half-Heusler TiCoSb, at 8 gigapascals / PET-OMAD-S (machine-learned potential) (remark: without LO-TO splitting) / highest optical phonon frequency at Γ 278 cm^-1; vs lab value: TiCoSb (half-Heusler, F-43m) at ambient pressure: highest zone-centre phonon 264 cm⁻¹ (300 K, Raman spectroscopy)